TiOsP (P-62m), -2% biaxial strain in the (10-10) plane | r2SCAN | unit-cell edge length c: 3.634 Å | D_calc: 11.00 g cm⁻³ | average nearest-neighbor distance: 2.428 Å | distance from osmium to the closest atom in its first coordination shell: 2.344 Å | distance from Os to its farthest first-shell neighbor: 2.934 Å | strain component in the direction normal to (10-10): 1.636 %; vs observed: unstrained TiOsP (P-62m): a = 6.285, c = 3.625 Å (powder X-ray diffraction)
brookite (TiO2) | PBEsol | calculated E_gap: 2.3 eV; vs observed: band gap 3.2 eV (brookite, approximate)
orthorhombic MnFePtNi5 (Immm), ε_[001] = +1%, uniaxial | r2SCAN | N(E) within ~0.2 eV of EF: 0.458 states/eV per atom | degree of spin polarisation around EF: -36.03 % | maximum site-projected spin moment: 3.583 μ_B
hexagonal CrMoB4 (P-6m2) | TPSS (remark: doubtful: it includes the strain energy of another functional's geometry) | ΔEf: -0.4 eV atom⁻¹
hexagonal K2Be2AsSb (P-6m2) | SCAN | calculated Eg (direct): 0.976 eV
tetragonal Ta3Ag3Sn2 (P4mm) | PET-OMat-S (machine-learned potential) | bulk modulus: 112 GPa
monoclinic SnZnGe2N4 (Cm) | PBEsol | ΔEf: 0.0 eV atom⁻¹
Ti4NbN5 (R-3m), -0.8% uniaxial strain along [0001] | PBEsol | mean atomic volume: 10 A^3/atom
Li7TaO6 (R3), +1.5% uniaxial strain along [1-100] | PBEsol | hole conductivity effective mass (directional harmonic mean): 1.143 m0 | energy difference ΔE with respect to the unstrained lattice: 0.667 meV/atom | longitudinal stress in uniaxial tension (+) or compression (−): 1.817 GPa
B2 RuAl, +2.4% isotropic strain within the (001) plane | revTPSS | mean atomic volume: 14 A^3/atom; vs observed: unstrained RuAl (Pm-3m): volume 13.39 Å³/atom (diffraction)
trigonal NbReSe3Te (P3m1) | PET-OMat-S (machine-learned potential) (remark: doubtful: it includes the strain energy of another functional's geometry) | ΔEf: -0.4 eV atom⁻¹
Ge13Si3 (Cm), -1% uniaxial strain along [010] | GFN1-xTB (tight binding) | mean atomic volume: 24 A^3/atom
wurtzite AlAs (P6_3mc) | PET-OMAD-S (machine-learned potential) | elastic constant C44: 29.52 GPa | ν (Hill average): 0.285 | HV (empirical estimate): 5.331 GPa | polycrystalline longitudinal sound velocity: 5.636 km s⁻¹ | vt (polycrystal): 3.091 km s⁻¹ | θD from the mean sound velocity: 361.3 K; vs observed: AlAs (F-43m): longitudinal speed of sound 5.7 km/s (approximate, derived from GaAs/AlAs superlattice line frequencies with elastic model, along growth axis, Raman folded acoustic phonons); AlAs (sphalerite, F-43m): Debye temperature 400 K; AlAs (zincblende, F-43m): Poisson's ratio 0.3, hardness 505 kgf/mm², or 4.95 GPa
rhombohedral Ta3Mn3Al2 (R3m) | rSCAN | N(E) within ~0.2 eV of EF: 0.591 states/eV per atom | degree of spin polarisation around EF: 28.34 % | maximum site-projected spin moment: 2.909 μ_B
rhombohedral Ag2TaNbO6 (R3), +0.8% isotropic strain within the (11-20) plane | PBEsol | energy difference ΔE with respect to the unstrained lattice: 0.993 meV/atom | half-trace of the in-plane stress tensor (compression negative): 1.650 GPa
trigonal LaLuO3 (P3m1) | PBE | calculated Eg (direct): 3.716 eV; vs observed: LaLuO3 (Pnma): optical gap 5.6 eV (at an unstated temperature, on a single crystal)
B27 TiSi, -2.4% isotropic strain within the (100) plane | PET-OMAD-S (machine-learned potential) | mean atomic volume: 14 A^3/atom
rhombohedral MoW3S8 (R3m), -0.75% isotropic strain within the (0001) plane | GFN1-xTB (tight binding) | energy difference ΔE with respect to the unstrained lattice: 1.366 meV/atom | half-trace of the in-plane stress tensor (compression negative): -1.746 GPa
trigonal HfZrSnSe6 (P3m1), under biaxial strain of +2% in the (0001) plane, other dimensions fixed | GLLB-SC | calculated E_gap: 0.8 eV
cubic GeSi7 (P-43m) | LDA | mean atomic volume: 20 A^3/atom
monoclinic BiSb3Se3Te3 (Cm) | PBE+D3(BJ) | calculated E_gap: 0.0 eV
tetragonal IrCo2Ga3 (P4/mmm), P = 6 GPa | PBE | net spin moment: 0.1 Bohr magnetons per atom
Zn2SeS (P63mc) | Stillinger-Weber (force field) | mean atomic volume: 21 A^3/atom
Fe3Co2Pt (P-3m1) | r2SCAN | N(E) within ~0.2 eV of EF: 0.831 states/eV per atom | degree of spin polarisation around EF: -67.58 % | maximum site-projected spin moment: 3.078 μ_B
cubic Rb2PdCl6 (Fm-3m), fixed Cs2PdCl6 cell | r2SCAN | electron effective mass: 1.13 m0
cubic Sr2PbHfO6 (Fm-3m) | r2SCAN | D_calc: 7.546 g cm⁻³ | average nearest-neighbor distance: 2.230 Å | lattice parameter along the a axis: 8.331 Å | average of the 6 shortest interatomic distances from the Hf site: 2.040 Å
trigonal WMo2N3 (P-3m1), -1.6% isotropic strain within the (0001) plane | PBEsol | mean atomic volume: 10 A^3/atom
orthorhombic RhIrO4 (Cmmm) | PBEsol | N(E) within ~0.2 eV of EF: 0.541 states/eV per atom
cubic TlO4Cl (F-43m) | PBE | lowest zone-center optical phonon frequency (negative if imaginary): -64.74 cm⁻¹ | average electronic part of the relative permittivity: 2.513 | orientationally averaged refractive index in the long-wavelength limit: 1.585 | extraordinary minus ordinary refractive index: 0.000; vs observed: TlO4Cl (orthorhombic, Pnma): refractive index 1.6446 (at 589 nm, middle principal value)
cubic VIrSi (F-43m) | r2SCAN | mean atomic volume: 16 A^3/atom
B2 CoFe (Pm-3m) | AM05 | N(E) within ~0.2 eV of EF: 0.819 states/eV per atom | Fermi velocity averaged over the Fermi surface: 3.601 10⁵ m/s | degree of spin polarisation around EF: -62.04 % | maximum site-projected spin moment: 2.744 μ_B; vs observed: ordered moment 3 μB (B2, for Fe, ordered alloy, approximate value, polarised neutron diffraction)
tetragonal LaNi2Si2 (I4/mmm), P = 3 GPa | LDA (VWN) | N(E) within ~0.2 eV of EF: 0.769 states/eV per atom